Simulation summary

Compound  Symmetry  System  Functional  Remark  Result  experiment
tetragonal CuMnSb  I4̄m2, #119  -2% [001] uniaxial strain  DFT (PBEsol)  -  calculated band gap 0.00 eV  unstrained CuMnSb (F-43m): band gap = 0 eV (a metal, no gap)
thenardite (Na2SO4)  Fddd  -  DFT (PBE)  -  lattice constant a 5.934 Å; lattice constant b 9.957 Å; lattice constant c 12.46 Å; density 2.562 g/cm³; mean distance to the nearest neighbour 1.745 Å  a = 5.86 Å (oF56, on the paper's own axes), density = 2.7 g/cm³ (thenardite)
tetragonal LaAgVO₄  P4/nmm, #129  -  PBE+U  -  net moment 0.00 μB/atom  -
LiMnAs  P4/nmm  -  PET-OMat-S (machine-learned potential)  -  volume 14.9 Å³/atom  -
cubic TiMo  Pm3̄m, #221  -  SevenNet-0 (machine-learned potential)  -  shear modulus (Hill average) 35.09 GPa; Young's modulus (Hill average) 99.25 GPa; energy relative to the Cmmm structure -97.66 meV/atom; Poisson's ratio (Hill average) 0.414; longitudinal speed of sound in a polycrystal 5.631 km/s; transverse speed of sound in a polycrystal 2.156 km/s  -
TiMo2WTe8  Pmm2  +1.5% biaxial strain in the (010) plane  rev-vdW-DF2  -  longest distance from W to its first shell of neighbours 2.748 Å; strain normal to the (010) plane -1.226 %  -
tetragonal Ba₂ScTaO₆  P4/mmm, #123  +1% [100] uniaxial strain  rSCAN  -  volume 14.1 Å³/atom  -
SnGe3S4  Pm  +1% uniaxial strain along [100], other dimensions held  DFT (PBEsol)  -  energy relative to the unstrained cell 0.399 meV/atom; uniaxial stress, positive in tension 0.658 GPa  -
hexagonal Rb₃Ag₃Bi₂  P6̄m2, #187  at the lattice parameters of K₃Ag₃Bi₂  DFT-LDA  -  density of states within about 0.2 eV of the Fermi level 0.144 states/eV per atom  -
orthorhombic Sc₆InN₇  Immm, #71  -1.5% [010] uniaxial strain  DFT (PBE)  -  longest distance from In to its first shell of neighbours 2.357 Å; mean transverse strain 0.381 %  -
hexagonal WZrSe₄  P6̄m2, #187  at the lattice parameters of WMoSe₄  PBE+D3(BJ)  -  mean distance to the nearest neighbour 2.583 Å; mean distance from the Zr site to its 6 nearest neighbours 2.634 Å  -
trigonal Al₂SeS  P3m1, #156  +0.8% (0001) biaxial strain  PBE+D3(BJ)  -  volume 23.1 Å³/atom  -
CrF3  R-3c  spins alternating (0001) planes  PBEsol+U  -  net moment 0.00 μB/atom  -
Li2PbNAs  P4/mmm  -  RPBE  -  elastic constant C33 103.4 GPa; elastic constant C44 15.67 GPa  -
triclinic LiNbOH₃  P1̄, #2  -  RPBE  -  density of states within about 0.4 eV of the Fermi level 0.153 states/eV per atom  -
Ni2GeSi  P21/m  -  DFT (PBE)  -  density of states within about 0.2 eV of the Fermi level 0.289 states/eV per atom  -
orthorhombic Ti₃W₄  Fmmm, #69  +0.8% [001] uniaxial strain  DFT (PBE)  -  volume 16.4 Å³/atom  -
L12 Ni3Fe  Pm-3m  -  DFT (PBE)  -  density of states within about 0.2 eV of the Fermi level 0.766 states/eV per atom; mean Fermi velocity 3.165 10⁵ m/s; spin polarisation near the Fermi level -60.83 %; shear modulus (Hill average) 96.51 GPa; Young's modulus (Hill average) 248.6 GPa; elastic constant C11 275.2 GPa  C11 = 246 GPa (298 K)
BiSbTe₃  -  ultrathin sheet  DFT (PBEsol)  -  calculated band gap 0.77 eV  -
monoclinic SnSi₃CGe₃  Cm, #8  -  GLLB-SC  -  mean electron mass 0.25 m_e  -
WMoNi2  Pmm2  -  DFT-LDA  -  density of states within about 0.2 eV of the Fermi level 0.846 states/eV per atom  -
trigonal Mg₄TiSiO₈  P3m1, #156  -  PET-OMat-S (machine-learned potential)  without LO-TO splitting  top optical phonon 894 cm-1  -
trigonal GeSi₃  P3m1, #156  -1.5% (0001) biaxial strain  Tersoff (force field)  -  lowest optical phonon at the zone centre (negative if imaginary) 147.8 cm⁻¹  -
orthorhombic TaW  Imma, #74  -  DFT (PBE)  -  density of states within about 0.2 eV of the Fermi level 0.693 states/eV per atom; mean Fermi velocity 5.680 10⁵ m/s; shear modulus (Hill average) 89.82 GPa; Young's modulus (Hill average) 240.2 GPa; Poisson's ratio (Hill average) 0.337; longitudinal speed of sound in a polycrystal 4.540 km/s  -
monoclinic TiRuWN₃  Pm, #6  -  DFT (PBEsol)  -  density of states within about 0.4 eV of the Fermi level 0.443 states/eV per atom  -
cubic Cs₂CaZnBr₆  Fm3̄m, #225  -  PET-OMat-S+D3(BJ) (machine-learned potential)  -  lowest optical phonon at the zone centre (negative if imaginary) 16.02 cm⁻¹  -
cubic Pt₂Y  Fd3̄m, #227  -  DFT (PBE)  -  volume 18.9 Å³/atom  volume = 18.22 Å³/atom (diffraction)
orthorhombic ZrTaTi₂Si₄  Pmmm, #47  -2.4% (100) biaxial strain  DFT (PBEsol)  -  longest distance from Zr to its first shell of neighbours 2.877 Å; strain normal to the (100) plane 2.481 %  -
rhombohedral RuNiCo₂  R3m, #160  -  DFT (PBE)  -  energy of formation 0.13 eV/atom  -
trigonal CdHgZn₂S₄  P3m1, #156  -  Stillinger-Weber (force field)  -  lowest optical phonon at the zone centre (negative if imaginary) 52.89 cm⁻¹  -
cubic Sr₂FeI₆  Fm3̄m, #225  pressurized to 6 GPa  DFT-LDA  -  lattice constant a 10.01 Å; density 6.575 g/cm³; mean distance to the nearest neighbour 2.713 Å; shortest distance from I to its first shell of neighbours 2.477 Å; longest distance from I to its first shell of neighbours 2.477 Å; change in volume -11.75 %  -
ZrWB4  P-6m2  -  DFT (PBE)  -  volume 10.1 Å³/atom  -